Simulation summary

Calculations on FeIrZr2 (#123) (↑↑ spin arrangement) with DFT-PBEsol yield a V/N of 16.6 Å³ per atom. With hybrid DFT (HSE06), we obtain for Sc3Fe2Au (P4/mmm) a V/N of 16.4 Å³ per atom. With Vashishta (force field), we obtain for 21H-silicon carbide (#156) (+2% isotropic strain within the (0001) plane) a V/N of 10.6 Å³ per atom. In the lab, unstrained SiC (R3m) shows a volume of 10.35 Å³/atom (diffraction). Calculations on InTe2 (#164) (-0.5% isotropic strain within the (10-10) plane) with DFT (r2SCAN) yield a V/N of 30.5 Å³ per atom. Calculations on MgIn2Se4 (magnesium indium selenide) (#82) with rev-vdW-DF2 yield a V/N of 28.5 Å³ per atom. With hybrid DFT (HSE06), we obtain for AgAu4Ca2Sn3 (#115) a V/N of 23.7 Å³ per atom. With DFT-PBEsol, we obtain for Au7Al (I4/mmm) a V/N of 16.9 Å³ per atom. With PET-OMat-S (machine-learned potential), we obtain for CuIn5Ni4 (#156) a V/N of 17.3 Å³ per atom. With DFT-PBEsol, we obtain for CuInSiTe4 (I-4) a V/N of 30.4 Å³ per atom. Calculations on AgBiS (#1) with PET-OMat-S (machine-learned potential) yield a V/N of 27.9 Å³ per atom. Calculations on F5Hf2O (#71) with DFT (r2SCAN) yield a V/N of 16.9 Å³ per atom. With DFT (r2SCAN), we obtain for Pb4S3Te (#12) (+1.5% uniaxial deformation along [100]) a V/N of 28.7 Å³ per atom. Calculations on Cd4STe3 (#160) with DFT (r2SCAN) yield a V/N of 32.7 Å³ per atom. With PET-OMat-S (machine-learned potential), we obtain for cristobalite-type germania (#92) a V/N of 15.7 Å³ per atom. When GeO2 (P42/mnm) is measured, the volume is 9.20 Å³/atom (diffraction). Calculations on CdHg2S5Zn2 (#20) with DFT-PBEsol yield a V/N of 22.7 Å³ per atom. With DFT (LDA), we obtain for C3H5N5 (#14) (remark: doubtful: it relaxed to a cell whose proportions differ from the given one's by over 8%) a V/N of 7.9 Å³ per atom. In the lab, it shows a volume of 9.01 Å³/atom (298 K, diffraction).